DFT results

- orthorhombic platinum silicide (Pnma), -1.5% biaxial strain in the (001) plane: AM05 density of states within about 0.2 eV of the Fermi energy 0.253 states/eV per atom
- Al4In3P3As4 (R3m), at 1.5 GPa: PBEsol length of lattice vector a 4.045 angstrom, lattice constant c 69.56 angstrom, density 4.270 g/cm³, ⟨d_NN⟩ 2.462 angstrom, minimum first-shell distance around Al 2.427 angstrom, distance from Al to its farthest first-shell neighbor 2.465 angstrom
- Ge2Al2Te5 (P-3m1), +2.4% biaxial strain in the (0001) plane, other dimensions held: rev-vdW-DF2 (remark: doubtful) density of states within about 0.2 eV of the Fermi energy 0.097 states/eV per atom
- PtNi3Si8 (R-3m): MACE-MPA-0 (machine-learned potential) wavenumber of the lowest-lying optical phonon at the Brillouin zone centre (negative if imaginary) 27.33 cm^-1
- Pb5SSe2Te2 (R3m), +2.4% biaxial strain in the (0001) plane: PET-OMat-S (machine-learned potential) strain energy E_s 6.383 meV per atom, mean in-plane stress σ_∥ (positive = tensile) 1.320 GPa
- NaBeAs (P63/mmc), started as P63/mmc: HSE06@PBE calculated minimum direct energy gap 2.039 eV
- GaNi2 (P63/mmc): PW91 (remark: doubtful) density of states within about 0.2 eV of the Fermi energy 0.501 states/eV per atom
- InBi (F-43m): MS2 cell volume per atom 38 Å3/atom [expt.: InBi (P4/nmm): volume 29.88 Å³/atom (diffraction)]
- cubic LaAlO3 (Pm-3m), at 9 GPa: HSE06 calculated band-gap energy 5.0 eV [expt.: LaAlO3 (perovskite, R-3c) at ambient pressure: band gap 5.6 eV]
- TiZrHfPb3O9 (P3m1), +2% biaxial strain in the (0001) plane, other dimensions held: r²SCAN ⟨d_NN⟩ 2.086 angstrom, minimum first-shell distance around Ti 1.919 angstrom
- cadmium indium selenide (P-42m), -2.4% uniaxial strain along [100]: PBE+D3(BJ) cell volume per atom 29 Å3/atom
- Mo3TaS8 (P-6m2), +1.5% uniaxial strain along [0001]: r2SCAN+D3(BJ) cell volume per atom 19 Å3/atom
- NaCl-type scandium monosulfide: PBE density of states within about 0.2 eV of the Fermi energy 0.544 states/eV per atom, ⟨v_F⟩ 7.106 10⁵ m/s
- Tl2PrLi (R-3m): PBE length of lattice vector a 5.318 angstrom, lattice constant c 12.98 angstrom, density 8.723 g/cm³, ⟨d_NN⟩ 3.241 angstrom, minimum first-shell distance around Li 3.237 angstrom, distance from Li to its farthest first-shell neighbor 3.258 angstrom
- Ni2Pt (I4/mmm), on the lattice of PtCu2: LDA (VWN) net magnetization 0.5 Bohr magnetons per atom
- In3SbTe6, two-dimensional crystal: HSE06 (remark: doubtful) ionisation energy 5.6 eV